First-principles data

DFT (r2SCAN) run on TiMo [Pm-3m] finished: volume = 15.7 Å³/atom
DFT-PBE run on rock-salt TiN [Fm-3m], +0.8% uniaxial strain along [111] finished: volume = 9.6 Å³/atom; vs measured: unstrained TiN (Fm-3m): volume 9.49 Å³/atom (diffraction)
DFT-PBE run on fluorite-type barium chloride finished: volume = 33.7 Å³/atom; vs measured: volume 32.95 Å³/atom (diffraction)
rev-vdW-DF2 run on GeSb4Te4 [P-3m1] finished: volume = 31.1 Å³/atom
MACE-MPA-0 (machine-learned potential) run on Al2YLuO6 [P4/mmm, tetragonal], at 20 GPa finished: volume = 9.2 Å³/atom
PW91 run on GaInSb2 [P3m1, trigonal] finished: volume = 33.1 Å³/atom
PW91 run on A-type Y2O3 [P-3m1] finished: volume = 13.8 Å³/atom; vs measured: Y2O3 (Ia-3): volume 14.81 Å³/atom (diffraction)
DFT-PBEsol run on Al3Au3Ni2 [P4mm, tetragonal] finished: volume = 14.4 Å³/atom
PET-OMat-S (machine-learned potential) run on Al4AgNi2Ru [R-3m, rhombohedral], +1.2% biaxial strain in the (0001) plane finished: volume = 13.7 Å³/atom
PET-OMat-S (machine-learned potential) run on HfTiS4 [P21/m] finished: volume = 19.0 Å³/atom
SevenNet-l3i5 (machine-learned potential) run on LiBiO3 (lithium bismuthate) [R-3, rhombohedral] finished: volume = 13.1 Å³/atom
rSCAN run on fcc copper, at 2.5 GPa finished: volume = 11.4 Å³/atom; vs measured: Cu (Fm-3m) at ambient pressure: volume 11.50 Å³/atom (diffraction)
PBE+D3(BJ) run on WSSe [P-6m2, hexagonal], -2% biaxial strain in the (0001) plane finished: volume = 18.0 Å³/atom
DFT-PBEsol run on SrMgO2 [Pnma] finished: volume = 13.1 Å³/atom
PET-OMat-S (machine-learned potential) run on CuLiO2 [P3m1, trigonal] finished: volume = 9.7 Å³/atom
DFT-PBEsol run on TiCrCN [Cm, monoclinic], +2.4% biaxial strain in the (001) plane finished: volume = 9.3 Å³/atom